Computed values

| compound | space group | system | method | remark | computed band gap [eV] | experiment |
|---|---|---|---|---|---|---|
| ordered Ga$_{1.5}$Al$_{0.5}$O$_{3}$ | R3 | -3% biaxial strain in the (0001) plane | HSE06@PBE | - | 5.12 | Ga1.5Al0.5O3 (alloy, monoclinic beta, C2/m): band gap 5.15 eV (film, XPS energy loss onset) |
| PtSeTe | P3m1 | at 2 GPa | vdW-DF2 | doubtful: it relaxed to a cell whose proportions differ from the given one's by over 8% | 0.00 | - |